First-principles data

Q: What does DFT (r2SCAN) give for a sheet of BN?
A: The VBM depth below vacuum is 6.03 eV.

Q: What does DFT (PBEsol) give for the (100) surface of Sr2TiSnO6 in I4/m (11.3 Å film)?
A: The VBM depth below vacuum is 5.98 eV.

Q: What does DFT (PBEsol) give for the (11-20) surface of LaI in P63/mmc (9.9 Å film)?
A: The WF is 2.19 eV.

Q: What does DFT (PBE) give for a (100)-oriented surface of CoCu₂ in C2/m, no. 12 (d_slab = 6.1 Å) (remark: doubtful: it includes the strain energy of another functional's geometry)?
A: The surface energy γ is 1.77 J/m².

Q: What does DFT (PBEsol) give for ScAlO₃ in R3c, no. 161?
A: The formation energy is -3.34 eV per atom.

Q: What does HSE06@PBE give for an atomically thin sheet of rhombohedral BiI₃ in R3̄, no. 148 (1 layer thick) (remark: doubtful: the k-points may have missed a band edge, or a crossing of bands)?
A: The theoretical minimum direct band gap is 3.512 eV.
Experiment gives bulk BiI3 (R-3) a smallest direct gap of 1.96 eV (single crystal, spectroscopic ellipsometry).

Task: estimate the rev-vdW-DF2 result for a (100)-oriented surface of NbP in I4₁md, no. 109 (d_slab = 5.0 Å).
Answer: WF 4.71 eV

Task: estimate the DFT (PBE) result for a sheet of HfSSe (under +2.4% of biaxial strain in its plane).
Answer: theoretical maximum gap around the Fermi energy 1.093 eV and theoretical E_LUMO − E_HOMO 1.093 eV

Q: What does PET-MAD-S 1.6 (machine-learned potential) give for a Cd_{Ga} center in In₂GaSbAs₂ in P3m1, no. 156 (1/4 substitution)?
A: The substitution energy is 0.78 eV.

Task: estimate the DFT (LDA) result for a Pb_{Ga} center in ordered Ga₀.₅Al₀.₅ in R3̄m, no. 166 (1/25 substitution).
Answer: density of states within about 0.4 eV of the Fermi energy 0.385 states/eV per atom

Task: estimate the DFT (r2SCAN) result for ordered Zn₀.₅Hg₀.₅S₀.₅Se₀.₅ in Pmm2, no. 25.
Answer: unit-cell parameter a 4.036 Å, lattice parameter b 4.094 Å and unit-cell edge length c 5.875 Å

Q: What does PBE+D3(BJ) give for an atomically thin sheet of 2H-VS₂ in P6₃/mmc, no. 194 (1 layer thick)?
A: The VBM depth below vacuum is 5.94 eV.

Task: estimate the PBE0@PBE result for the (110) surface of MgO in Fm-3m (12.0 Å film).
Answer: theoretical energy band gap 4.37 eV
When bulk MgO (Fm-3m) is measured, the band gap is 7.7 eV (direct, optical).

Q: What does DFT (r2SCAN) give for a (111)-oriented surface of Au (d_slab = 14.2 Å)?
A: The surface energy γ is 0.87 J/m².
In experiments on Au (Fm-3m), the mean surface energy is 1.4 J/m² (solid-vapor).

Task: estimate the DFT (LDA) result for the (10-10) surface of eta-MgZn2 in P63/mmc (4.5 Å film).
Answer: density of states within about 0.2 eV of the Fermi energy 0.294 states/eV per atom

Task: estimate the r2SCAN+D4 result for a (100)-oriented surface of ordered Mg₀.₂Zn₀.₈S in Imm2, no. 44 (d_slab = 7.6 Å).
Answer: electron affinity χ 3.20 eV

Q: What does hybrid DFT (HSE06) give for an atomically thin sheet of Sb₂Te₃ in R3̄m, no. 166 (2L)?
A: The theoretical minimum direct band gap is 0.659 eV.

Q: What does PET-OMat-S (machine-learned potential) give for a (101̄0)-oriented surface of ordered Zr₀.₅Ti₀.₅N in R3̄m, no. 166 (d_slab = 4.5 Å)?
A: The surface energy γ is 2.46 J/m².

Q: What does DFT (LDA) give for a Bi_{Si} center (next to 6 Si, 1 Ti, 3 W and 2 Zr) in ordered Zr₀.₅Ti₀.₅WSi₂ in Pmm2, no. 25 (1/16 substitution)?
A: The unit-cell parameter a is 3.031 Å, the lattice parameter b is 7.815 Å, the unit-cell edge length c is 5.259 Å, the mean dopant–neighbour distance over the 12 closest atoms is 2.937 Å and the change in cell volume per atom is 2.659 %.

Task: estimate the DFT (PBE) result for TaP in P6₃/mmc, no. 194.
Answer: theoretical energy band gap 0.00 eV
Measurements on TaP (I41md) find a band gap of 0 eV (metallic, no gap).

Q: What does DFT (PBEsol) give for a (101̄0) thin film of PdTe₂ (thickness ~10 Å, S replacing the outermost Te atoms)?
A: The WF is 5.47 eV.

Q: What does DFT (PBEsol) give for a (010)-oriented surface of HfSiO₄ in Cmmm, no. 65 (d_slab = 9.8 Å)?
A: The theoretical energy band gap is 1.01 eV.
Experiment gives bulk HfSiO4 (amorphous) a band gap of 6.0 eV.

Task: estimate the DFT (PBE) result for NbTe4 in P4/mcc.
Answer: cell volume per atom 30.4 Å3/atom
As measured, it has a volume of 28.88 Å³/atom (diffraction).

Task: estimate the DFT (PBE) result for ordered Ga₀.₆Al₀.₄P₀.₂As₀.₈ in R3m, no. 160 (remark: without LO-TO splitting).
Answer: highest-frequency Γ mode without LO–TO splitting 420 cm-1